crystal; space group; system; theory; cell volume per atom [Å^3/atom]; observed
tetragonal Ga6PdBa; P4/mmm; -; GGA-PBEsol; 19.9; -
monoclinic Au2AgCsSe2; C2/m; (001) in-plane biaxial strain of -0.8%; GGA-PBEsol; 30.7; -
orthorhombic NiTiSc; Pnma; -; r²SCAN+rVV10; 16.6; -
BeCo2Si; P4/mmm; -; HSE; 9.2; -
tetragonal ZrBaN2; P4/nmm; -; r²SCAN; 18.3; -
monoclinic PdZr2Si2; C2/m; -; GGA-PBEsol; 16.7; -
orthorhombic InAgAuCu; Pmm2; -; SevenNet-0 (machine-learned potential); 17.5; -
tetragonal In3NiCo2; P4/mmm; -; MACE-MPA-0 (machine-learned potential); 15.4; -
CaCuO2; Pmmn; -; HSE; 11.7; -
Mg4CuGa; I422; at 6 GPa; r²SCAN; 17.2; -
monoclinic CoCu3Mn2O6; C2/m; -; PBE+U; 11.8; -
PbCd2ZnSe4; P1; P1 order with 58% unlike pairs; GGA-PBEsol; 27.0; -
rhombohedral K3AlF6 (tripotassium hexafluoroaluminate); R-3; -; PET-MAD-S 1.6+D3(BJ) (machine-learned potential); 15.2; -
monoclinic SnGe5; Cm; external pressure of 2 GPa; r²SCAN; 24.0; -
hexagonal CaSe (calcium monoselenide); P6_3/mmc; -; r²SCAN; 26.6; -
tetragonal OsTa4; I4/m; -; rev-vdW-DF2; 17.0; -
δ-tungsten mononitride; -; -; rev-vdW-DF2; 10.3; volume 10.23 Å³/atom (diffraction)
trigonal AlGa7Se5S3; P3m1; (0001) in-plane biaxial strain of +1.5%; rev-vdW-DF2; 24.2; -
Y2Cu2Te; P-6m2; -; PET-OMat-S (machine-learned potential); 23.3; -
hexagonal AlZnY; P6_3/mmc; (0001) in-plane biaxial strain of -3.6%; SG4; 19.4; -
Mo3VS2Se6; Pm; +1.2% biaxial strain in the (001) plane; r²SCAN+D3(BJ); 20.0; -
trigonal AlAsSiS; P3m1; -; PBEsol+D3(BJ); 21.1; -
orthorhombic Sn2IrCa; Cmcm; -; PET-OMat-S (machine-learned potential); 22.9; -
W3S2Se2Te2; P3m1; -1% biaxial strain in the (0001) plane; r²SCAN+D3(BJ); 21.4; -
LaScAl2O6; R32; -; r²SCAN; 10.3; -
rhombohedral Cd6BeTe7; R3; -; optPBE-vdW; 34.2; -
tetragonal In3Zn5La2; P-4m2; -; r²SCAN+SOC; 22.1; -
CaAuAs; P-62m; -; mBEEF; 21.0; -
tetragonal AlNi12P3; P4/mmm; external pressure of 6 GPa; MACE-MPA-0 (machine-learned potential); 10.6; -
orthorhombic CuTa2; Fmmm; -; GGA-PBEsol; 15.7; -
cubic PdZrCa2O6; Fm-3m; -; GGA-PBEsol; 12.4; -
monoclinic Pb8S5SeTe2; P2/m; ε_[001] = +3%, uniaxial; GGA-PBEsol; 28.0; -